DFT results

| crystal | symmetry | measured | functional | static εr |
|---|---|---|---|---|
| ZB InP | - | static permittivity 12.4 (300 K) | HSEsol | 12 |
| seligmannite CuPbAsS₃ | - | static permittivity 40 (seligmannite, 295 K, at 2 GHz) | revPBE+D3 | 22 |
| chalcopyrite CdGeP2 | I-42d | static permittivity 12.02 (chalcopyrite) | RPBE | 16 |
| alpha-GeSe | Pnma | - | r2SCAN0 | 14 |
| fluorite CdF₂ | - | static permittivity 8.49 (fluorite, 298 K) | revPBE | 11 |
| Mg3(BO3)2 | Pnnm | static permittivity 7.2 (powder, microwave dielectric measurement) | PBE0 | 7 |
| CsCl-type TlCl | - | static permittivity 31.9 (CsCl type, infrared reflectivity oscillator fit) | r2SCAN+rVV10 | 39 |
| ilmenite TiNiO₃ | R-3 | static permittivity 18 (ceramic) | r2SCAN+U, with HSE06's ε∞ | 18 |